Computed values

Task: estimate the HSE06+D3(BJ) result for Sn2O3 (tin sesquioxide) (space group C2/m) (biaxial ε∥ = -2%, (001) plane).
Answer: computed bandgap energy 1.82 eV

Q: What does MACE-MPA-0 (machine-learned potential) give for Ca3Sc2O7 (space group I4/mmm) (remark: without LO-TO splitting)?
A: The highest Γ-point phonon frequency is 621 cm^-1.

Q: What does r²SCAN give for CsKLi2S4Sn2 (space group Cm) (remark: doubtful: the cell and its end members may not have kept one structure)?
A: The enthalpy of mixing ΔH_mix from the C2/m end members KLiSnS2 and CsLiSnS2 is 11.89 meV/atom.

Task: estimate the r²SCAN-L result for Cu2PbSe4Zn (space group I-4).
Answer: computed bandgap energy 0.00 eV

Task: estimate the PBEsol+U result for Li3GdAs2 (space group P-3m1).
Answer: net magnetization 1.17 μB per atom

Q: What does r²SCAN give for ordered Ga0.25Al0.75Sb (space group Cm) (remark: without LO-TO splitting)?
A: The highest Γ-point phonon frequency is 335 cm^-1.

Q: What does HSE06 give for HgPb2STe2 (space group P-3m1) (remark: doubtful)?
A: The computed Eg^dir is 1.095 eV.

Task: estimate the PBEsol result for Al4As3Bi2In (space group Imm2).
Answer: polycrystalline shear modulus in the Voigt-Reuss-Hill approximation 28.28 GPa, Hill-averaged Young's modulus 72.45 GPa, VRH Poisson's ratio 0.281, vL (polycrystal) 4.199 km s⁻¹, transverse acoustic velocity vT in polycrystalline form 2.317 km s⁻¹ and elastic Debye temperature θD 255.3 K

Experiment gives SrGa2O4 (P21/c) a volume of 14.42 Å³/atom (diffraction).
Q: What does AM05 give for SrGa2O4 (strontium gallate) (space group P21/m)?
A: The volume is 12.4 Å³ per atom.

Q: What does r²SCAN give for BeHgZnS3 (space group Imm2) (-0.75% biaxial strain in the (100) plane)?
A: The computed Eg^dir is 1.710 eV.

As measured, unstrained SiO2 (P42/mnm) has a highest zone-centre phonon of 966.2 cm⁻¹ (Raman).
Task: estimate the r²SCAN result for SiO2 (silicon dioxide) (space group P21/c) (biaxial ε∥ = +0.75%, (100) plane) (remark: without LO-TO splitting).
Answer: highest Γ-point phonon frequency 1206 cm^-1

Task: estimate the r²SCAN result for IrSrZn2 (space group Cm).
Answer: volume 22.1 Å³ per atom

Task: estimate the MGGAC result for Si2Sn (space group I41/amd) (biaxial ε∥ = +1.6%, (110) plane).
Answer: computed Eg^dir 0.660 eV

Task: estimate the BEEF-vdW result for HRhS2 (space group Pmn21) (+2% (010) biaxial strain, out-of-plane dimension fixed).
Answer: computed bandgap energy 0.42 eV

Task: estimate the LMBJ result for BeS4Zn3 (space group R3m) (+2.4% uniaxial deformation along [1-100]).
Answer: computed Eg^dir 4.038 eV

In experiments on unstrained V2O5 (Pmmn), the smallest direct gap is 2.3 eV (powder, diffuse reflectance).
Q: What does PBEsol0 give for alpha-vanadia (biaxial ε∥ = -1.5%, (100) plane)?
A: The computed Eg^dir is 4.395 eV.